V₃Fe₅ intermetallic (R32, no. 155) by PBEsol+DMFT -> maximum PM-phase persistent d-shell moment 0.835 Bohr magnetons, largest instantaneous d-shell magnetic moment 1.990 Bohr magnetons, quasiparticle mass renormalization 2.063
Sr₂MnTeO₆ (I4/m, no. 87) by DFT-PBEsol (remark: not the ground state) -> V/N 12.8 Å³/atom
SrAuSn₃ intermetallic (I4mm, no. 107) by DFT (LDA) -> V/N 26.3 Å³/atom
magnesium zinc cadmium sulfide (Mg₄ZnCdS₆) (C2/m, no. 12) by MACE-MPA-0 (machine-learned potential) -> E_form -1.10 eV/atom
HfV₅ intermetallic (P3̄m1, no. 164) by BEEF-vdW -> D(E) averaged from about 0.2 eV below to about 0.2 eV above E_F 1.648 states/eV per atom
beryllium zinc sulfide (BeZn₄S₅) (I4̄m2, no. 119), -1.2% biaxial strain in the (001) plane by PET-OMAD-S+D3(BJ) (machine-learned potential) (remark: without LO-TO splitting) -> maximum zone-center phonon frequency (no LO-TO splitting) 590 1/cm
CSi₃ (P2/m, no. 10) by PET-OMat-S (machine-learned potential) -> V/N 15.2 Å³/atom
magnesium cadmium hafnium oxide (MgCd₅HfO₈) (Immm, no. 71) by DFT-r2SCAN -> V/N 13.3 Å³/atom
MgGa₂ intermetallic (R32, no. 155) by DFT-r2SCAN -> theoretical density 4.901 g/cm^3, average nearest-neighbour interatomic distance 2.906 Å, cell parameter a 5.231 Å, unit-cell parameter c 14.05 Å, average distance from the Ga site to its 12 nearest neighbors 2.969 Å
CaMgPd2Zn (I-4m2) by DFT-HSE06 -> computed band gap 0.00 eV
Al₂B₃N₄As (Imm2, no. 44) by DFT-HSE06 -> computed lowest direct bandgap 1.321 eV
ordered Si₀.₅Ge₀.₁₂₅Sn₀.₃₇₅ (Pmm2, no. 25), +0.8% biaxial strain in the (010) plane by MACE-MPA-0 (machine-learned potential) (remark: without LO-TO splitting) -> maximum zone-center phonon frequency (no LO-TO splitting) 376 1/cm
calcium mercury zinc sulfide (CaHg₂ZnS₄) (P3m1, no. 156) by DFT-PBEsol -> E_form -0.72 eV/atom
strontium hafnium fluoride (SrHfF₆) (Fm3̄m, no. 225) by DFT-PBEsol -> V/N 21.3 Å³/atom; vs expt.: SrHfF6 (P21/c): volume 15.94 Å³/atom (293 K, diffraction)
manganese nickel molybdenum oxide (Mn₂NiMoO₆) (R3, no. 146) by DFT-PBEsol (remark: doubtful) -> spin polarisation of the electronic states near the Fermi level 2.16 %
Al₂Ga₂NAs₃ (Cm, no. 8) by DFT-HSE06 -> E_form -0.43 eV/atom
Sn₂GeSe₆ (R3̄, no. 148) by r2SCAN+D3(BJ) -> electron effective mass 0.33 mₑ
lanthanum yttrium sulfide (LaYS₂) (P4/mmm, no. 123) by DFT-r2SCAN -> bulk resistivity at room temperature 25.9 μΩ·cm
strontium hafnium antimonide (SrHfSb) (I4/mmm, no. 139) by MACE-MPA-0 (machine-learned potential) -> lowest optical-branch frequency at the BZ center (negative for an imaginary mode) 73.62 1/cm
Sc6Li2CdGa3 (Immm) by PET-OMAD-S (machine-learned potential) -> bulk modulus K 65 GPa
wurtzite AlN (P63mc), -1.2% biaxial strain in the (10-10) plane by DFT-r2SCAN (remark: without LO-TO splitting) -> maximum zone-center phonon frequency (no LO-TO splitting) 758 1/cm; vs expt.: AlN (F-43m): highest zone-centre phonon 646 cm⁻¹ (film, infrared spectroscopic ellipsometry)
Heusler Ru₂MnGa (Fm3̄m, no. 225) by rev-vdW-DF2 (remark: not the ground state; without LO-TO splitting) -> maximum zone-center phonon frequency (no LO-TO splitting) 239 1/cm
Ta4Rh3Au (I4/mmm) by DFT-PBEsol -> D(E) averaged from about 0.4 eV below to about 0.4 eV above E_F 0.740 states/eV per atom, Hill shear modulus 95.78 GPa, VRH Young's modulus 255.0 GPa, highest Gamma-point phonon wavenumber of the calculated cell 224.4 1/cm, ΔE_mix vs. P4/mmm TaRh and P4/mmm TaAu 5.354 meV atom⁻¹, Poisson's ratio ν_H in the Hill approximation 0.331
AlB2-type MoB₂ by DFT-r2SCAN -> D(E) averaged from about 0.4 eV below to about 0.4 eV above E_F 0.470 states/eV per atom
SnGeSiO6 (P312) by revPBE0 -> lowest optical-branch frequency at the BZ center (negative for an imaginary mode) 218.6 1/cm
NbW intermetallic (Cmmm, no. 65) by rSCAN -> D(E) averaged from about 0.2 eV below to about 0.2 eV above E_F 0.633 states/eV per atom, Fermi-surface average of v_F 7.414 10⁵ m/s
Ba2AlNi3Ge4 (C222) by PET-OMat-S (machine-learned potential) -> highest Gamma-point phonon wavenumber of the calculated cell 298.9 1/cm
NaScSTe (Cc, no. 9) by DFT-PBEsol (remark: doubtful: it relaxed to a cell whose proportions differ from the given one's by over 8%; without LO-TO splitting) -> maximum zone-center phonon frequency (no LO-TO splitting) 313 1/cm
Zr₃S₂Se₄ (R3, no. 146), +1% uniaxial strain along [0001] by HSE06+D3 -> computed lowest direct bandgap 1.915 eV, strain energy 0.080 meV atom⁻¹, uniaxial stress σ (positive in tension) 0.206 GPa
BaCu₂GeS₃Se (P1, no. 1) by LAK (remark: doubtful: it includes the strain energy of another functional's geometry) -> E_form -0.94 eV/atom
SrPtSO₆ (P312, no. 149) by BEEF-vdW -> bulk modulus K 111 GPa
HfSnO4 (P2/c) by DFT-PBEsol -> lowest optical-branch frequency at the BZ center (negative for an imaginary mode) 105.8 1/cm, orientation-averaged phonon thermal conductivity at 300 K 14.31 W m⁻¹ K⁻¹, κ_l,avg (300 K, no isotope scattering) 14.43 W m⁻¹ K⁻¹